First-principles data

r²SCAN predicts that the (001) surface of monoclinic tantalum dioxide (TaO₂) in P2₁/c, No. 14 (7.6 Å thick film) has a computed band gap of 0.00 eV. Measurements on TaO2 (P42/mnm) find a band gap of 0.3 eV (film, spectroscopic ellipsometry).